Simulation summary

Compound & Space group & Case & Method & Remark & Result & lab value \\
\hline
YAu2Sn & No. 225 & - & LDA & - & volume per atom 20 Å3/atom & - \\
TiMo3Al2C2 & No. 156 & - & BLYP & doubtful: it includes the strain energy of another functional's geometry & formation energy from the elements -0.4 eV atom⁻¹ & - \\
InPd2Sb & No. 187 & - & PBE & - & volume per atom 21 Å3/atom & - \\
ordered Ga0.5Al0.5Sb & No. 115 & biaxial ε_∥ = +1.2%, (001) plane & rSCAN & - & theoretical E_gap 0.6 eV & - \\
BeZnSeTe & R3m & - & PBEsol & - & bulk modulus K 62 GPa & - \\
fluorite-type CuAl2 & Fm-3m & - & PBEsol & - & bulk modulus K 106 GPa & CuAl2 (I4/mcm): bulk modulus = 117 GPa (powder, equation of state fit) \\
LiGa2Ge & No. 225 & - & WC & - & theoretical E_gap 0.0 eV & - \\
WVN2 & P-6m2 & - & RPBE & - & volume per atom 10 Å3/atom & - \\
ZnSe & - & biaxial ε_∥ = +1.5%, (001) plane & AM05 & - & hole effective mass (harmonic mean over directions) 0.226 m₀; E_strain 2.187 meV atom⁻¹; ⟨σ_∥⟩ (tension positive) 0.981 GPa & unstrained ZnSe (zincblende, F-43m): hole mass = 0.6 m_e \\
BeTe & F-43m & - & GW (G0W0 from PBE) & - & theoretical direct gap E_g,dir 4.625 eV & smallest direct gap = 4.1 eV (zinc blende, 300 K, optical reflection) \\
Nb & Im-3m & +1.5% biaxial strain in the (001) plane, other dimensions held & PBEsol & - & basal-plane ρλ 3.952 10⁻¹⁶ Ω m²; ρλ along the c-axis 3.881 10⁻¹⁶ Ω m²; ⟨σ_∥⟩ (tension positive) 5.745 GPa & - \\
AlB2-type MgB2 & P6/mmm & -1.6% uniaxial strain along [0001] & r2SCAN & - & e-ph resistivity at 300 K (I ∥ ab) 6.303 uOhm cm; ρ_c (phonon-limited, 300 K) 5.358 uOhm cm; electron-phonon coupling constant λ 0.663; electron mean free path at 300 K 19.71 nm & unstrained MgB2 (P6/mmm): resistivity = 14.4 μΩ cm (polycrystal, 300 K, fully dense, minor MgO, four-probe), resistivity = 16 μΩ cm (single crystal, 270 K, approximate), electron–phonon coupling constant = 0.89 (polycrystal, 87.7% dense, by McMillan's formula, McMillan formula with Tc = 39 K) \\
CaMg2Sb2 & No. 164 & - & WC & - & effective mass of electrons 0.30 m₀ & - \\
YSe & No. 225 & lattice fixed to that of YS & r2SCAN & - & density of states within about 0.2 eV of the Fermi energy 0.417 states/eV per atom; mean Fermi speed 9.811 10⁵ m/s; Drude ħω_p (rms average over x, y and z) 7.184 eV; direction-averaged resistivity scaling figure of merit (ρ_0λ) 9.698 10⁻¹⁶ Ω m² & - \\
CaO & - & - & LAK & - & theoretical E_gap 4.3 eV & band gap = 6.9 eV (direct, optical) \\
rock-salt TiN & Fm-3m & - & PBEsol & - & electron-phonon resistivity at 300 K 14 uOhm cm & resistivity = 21.7 μΩ cm (face-centred cubic) \\
zircon-type YPO4 & - & - & PBEsol & - & second-order elastic constant C33 365.8 GPa; second-order elastic constant C44 73.50 GPa; ν_H 0.311; aggregate compressional wave velocity V_P 7.345 km s⁻¹; polycrystalline transverse sound velocity 3.845 km s⁻¹; Debye temperature from elastic constants 561.1 K & - \\
half-Heusler ScPtSb & F-43m & - & LDA (VWN) & - & theoretical direct gap E_g,dir 0.781 eV & - \\
ordered Hf0.25Zr0.75N & No. 123 & - & WC & - & density of states within about 0.2 eV of the Fermi energy 0.305 states/eV per atom & - \\
BN & F-43m & +2% biaxial strain in the (111) plane & PBEsol & - & ν_H 0.103; aggregate compressional wave velocity V_P 15.55 km s⁻¹; polycrystalline transverse sound velocity 10.34 km s⁻¹; Debye temperature from elastic constants 1844 K & unstrained BN (F-43m): Debye temperature = 1860 K (calorimetric, T→0 limit from published cryogenic heat capacities); unstrained BN (cubic, F-43m): Poisson's ratio = 0.12 (polycrystal, 298 K), longitudinal speed of sound = 16365 m/s (polycrystal, sintered single-phase compact); unstrained BN (zinc blende, F-43m): transverse speed of sound = 10780 m/s (average calculated from measured elastic moduli) \\
YTaS4 & P2/c & - & LDA & - & hole effective mass (harmonic mean over directions) 0.395 m₀ & - \\
BAlP2 & No. 115 & - & PBEsol & - & theoretical direct gap E_g,dir 0.408 eV & - \\
RhAl3 & No. 221 & - & r2SCAN & - & a 3.845 angstrom; mass per unit volume 5.371 g cm⁻³; ⟨d_NN⟩ 2.719 angstrom & - \\
LiYS2 & No. 166 & - & LDA & - & effective mass of electrons 0.41 m₀ & - \\